Calculations on orthorhombic LaLuO3 with DFT (PBEsol) yield a computed band gap of 4.2 eV. As measured, it has an optical gap of 5.6 eV (perovskite). Calculations on neutral Cu at an interstitial site (Cu(i)) in VCl3 [P-31m] (simulation box of 24 atoms) with B3LYP (remark: doubtful) yield a computed widest gap near the Fermi level of 1.499 eV. In the lab, VCl3 (R-3) shows a band gap of 2.08 eV (film, 1 layer, 4.3 K, scanning tunnelling spectroscopy). Calculations on Tl3SeF [P21/m] with DFT (PBEsol) yield a shear modulus (Hill average) of 5.16 GPa, a Young's modulus (Hill average) of 14.07 GPa, a Poisson's ratio (Hill average) of 0.363, a longitudinal speed of sound in a polycrystal of 1.656 km/s, a transverse speed of sound in a polycrystal of 0.769 km/s and an elastic Debye temperature of 85.89 K. With r²SCANh, we obtain for Cl-site Br (BrCl) (site 2 of 2) in Fr2AsCl5 [I4mm] (1 out of 20) a computed widest gap near the Fermi level of 4.088 eV and a computed gap between filled and empty levels of 4.088 eV.